First-principles data

Calculations on Sc2CH2 (P-3m1, no. 164) (-0.5% biaxial strain parallel to (0001)) with LDA (VWN) yield an electronic density of states near the Fermi level (within about 0.2 eV) of 0.148 states/eV per atom.

Calculations on NiAs-type CuSn with r2SCAN yield an ab-plane ρ × λ of 8.614 10⁻¹⁶ Ω m² and a ρλ figure of merit for c-axis transport of 10.17 10⁻¹⁶ Ω m².

With GFN1-xTB (tight binding), we obtain for Cu2ZnBr4 (I-42m) a GH of 7.93 GPa, a Young's modulus E in the Hill approximation of 20.82 GPa, a second-order elastic constant C11 of 23.02 GPa, a second-order elastic constant C12 of 14.55 GPa and a second-order elastic constant C13 of 15.89 GPa.

With vdW-DF2, we obtain for fcc Ir (Fm-3m, no. 225) (+0.8% biaxial strain parallel to (111)) an atomic volume of 16 Å³ per atom. Experiment gives unstrained Ir (Fm-3m) a volume of 14.15 Å³/atom (diffraction).

With PBEsol, we obtain for RbAgGaF5 (Pmmm) (remark: without LO-TO splitting) a highest optical phonon frequency at Γ of 545 cm-1.

Calculations on rutile-type IrO2 (-1% [100] uniaxial strain) with PBEsol yield an electronic density of states near the Fermi level (within about 0.2 eV) of 0.474 states/eV per atom, a direction-averaged Drude plasma frequency of 3.953 eV, a bulk resistivity × MFP, directional mean of 11.84 10⁻¹⁶ Ω m², a strain energy per atom of 0.308 meV atom⁻¹ and a σ_uniaxial (tensile > 0) of -0.952 GPa.

With HSE06, we obtain for Pb2SiGe2 (Cm, no. 8) a calculated E_gap of 0.0 eV.

With LDA, we obtain for Pb3MgS2Se2 (Pmm2, no. 25) a calculated E_gap of 0.2 eV.

Calculations on Zn2HgBeS4 (R3m, no. 160) (+0.75% [1-100] uniaxial strain) with PET-OMAD-S+D3(BJ) (machine-learned potential) yield a strain energy per atom of 0.236 meV atom⁻¹ and a σ_uniaxial (tensile > 0) of 0.552 GPa.

With HSE06, we obtain for Zr2HfSr2O8 (C2/m, no. 12) a calculated E_gap of 5.7 eV.

With PBEsol, we obtain for In3AlAs4 (Pm) an atomic volume of 27 Å³ per atom.

Calculations on Ru4RhPt (P-6m2) with PBEsol yield a B0 of 323 GPa.

With HSE06+D3(BJ), we obtain for TiZrHfTeSe5 (P1, no. 1) a calculated Eg^dir of 1.010 eV.

Calculations on Ru4NiPdAl4 (Amm2) (-1% uniaxial strain along [001]) with MS-PBEl yield an electronic density of states near the Fermi level (within about 0.2 eV) of 1.001 states/eV per atom.

With BEEF-vdW, we obtain for In2Ru2LaB (P4/mmm, no. 123) an electronic density of states near the Fermi level (within about 0.2 eV) of 0.386 states/eV per atom.

With r2SCANh+SOC, we obtain for BiLuBa2O6 (Fm-3m, no. 225) an atomic volume of 15 Å³ per atom.

With MACE-MPA-0+D3(BJ) (machine-learned potential), we obtain for AlAuS2 (R-3m, no. 166) a B0 of 84 GPa.

Calculations on NiRbH (Cmcm, no. 63) with r2SCAN yield a spin polarisation in the vicinity of the Fermi level of -42.77 % and a largest on-site spin moment of 0.348 μB.

With HSE06, we obtain for Hf2N2S (P-3m1, no. 164) (+2.25% [0001] uniaxial strain) a calculated Eg^dir of 2.893 eV.

With PBEsol, we obtain for Cu2InGaSe4 (I-4) a calculated E_gap of 1.2 eV.

With HSE06, we obtain for NaInSnF6 (P312) (-0.5% biaxial strain in the (0001) plane) a calculated E_gap of 4.4 eV.

With vdW-DF2, we obtain for TlAlO2 (P63/mmc) an atomic volume of 14 Å³ per atom. Experiment gives TlAlO2 (R-3m) a volume of 14.90 Å³/atom (diffraction).

With LDA, we obtain for AlFe3Si2 (P4/mmm, no. 123) an electronic density of states near the Fermi level (within about 0.4 eV) of 0.632 states/eV per atom.

With HSEsol, we obtain for Nb5TiSb2 (P-4m2, no. 115) an atomic volume of 18 Å³ per atom.

With PBEsol, we obtain for CaAgAsO4 (I-4, no. 82) a direction-averaged hole mass mh (harmonic mean) of 2.668 mₑ, a GH of 11.27 GPa, a Young's modulus E in the Hill approximation of 31.07 GPa, a second-order elastic constant C11 of 54.18 GPa and a second-order elastic constant C12 of 46.66 GPa.

With LDA, we obtain for V3MnP2 (I4mm, no. 107) an atomic volume of 12 Å³ per atom.

Calculations on TaAlBa2O6 (Fm-3m, no. 225) (in the Sr2AlTaO6 lattice) with HSE06 yield a calculated E_gap of 5.3 eV.

Calculations on WC-type NbN (+3.6% [11-20]/[0001] shear strain) with optB88-vdW yield a lowest optical phonon frequency at Γ (imaginary shown as negative) of 460.3 cm-1.

Calculations on CsErS2 (R-3m) (-2.4% biaxial strain in the (0001) plane) with PBEsol yield an atomic volume of 27 Å³ per atom.

With PET-MAD-S 1.6 (machine-learned potential), we obtain for ordered Ga0.75Al0.25N (I-42m, no. 121) (-1.2% biaxial strain parallel to (001)) a strain energy per atom of 2.851 meV atom⁻¹ and a mean in-plane stress (negative in compression) of -3.470 GPa.

Calculations on BeBaSbH (P3m1, no. 156) with r2SCAN yield a density of 5.211 g/cm^3, a ⟨dNN⟩ of 2.025 angstrom, a lattice constant a of 4.368 angstrom, a c of 5.190 angstrom and a Ba-site bond length averaged over the 3 nearest neighbours of 2.612 angstrom.

With r2SCAN, we obtain for famatinite-type In3GaAs4 (I-42m) (remark: without LO-TO splitting) a highest optical phonon frequency at Γ of 243 cm-1.